Computed values

With DFT-LDA, we obtain for tetragonal TaSiC2 (P-4m2, No. 115) an average volume per atom of 12 Å^3/atom.
With vdW-DF-C09, we obtain for Ca3PbSe4 (Pm-3m) a ΔEf of -1.8 eV atom⁻¹.
With DFT (PBE), we obtain for Ti2RuCu (P4/mmm) an average volume per atom of 15 Å^3/atom.
With DFT (PBEsol), we obtain for half-Heusler ScPdSb (F-43m) (at 3 GPa) an average volume per atom of 20 Å^3/atom.
With r2SCAN meta-GGA, we obtain for tetragonal Nb-W compound NbW2 (I4/mmm, No. 139) an average volume per atom of 17 Å^3/atom.
Calculations on Ca2SO (P4/mmm) with DFT (PBEsol) yield a D_calc of 2.877 g cm⁻³, an average nearest-neighbor distance ⟨dNN⟩ of 2.643 angstrom, a mean O–neighbor distance (6 nearest neighbors) of 2.645 angstrom and a mean S–neighbor distance (6 nearest neighbors) of 2.645 angstrom.
Calculations on C54 TiSi2 (Fddd, No. 70) (uniaxial strain ε = -1.5% along [010]) with DFT (PBE) yield an average volume per atom of 14 Å^3/atom. Experiment gives unstrained TiSi2 (Fddd) a volume of 14.14 Å³/atom (diffraction).
With optB88-vdW, we obtain for Li2AgAl (F-43m) a density of states within about 0.2 eV of the Fermi energy of 0.327 states/eV per atom and an average electron speed at the Fermi level of 10.00 10⁵ m/s.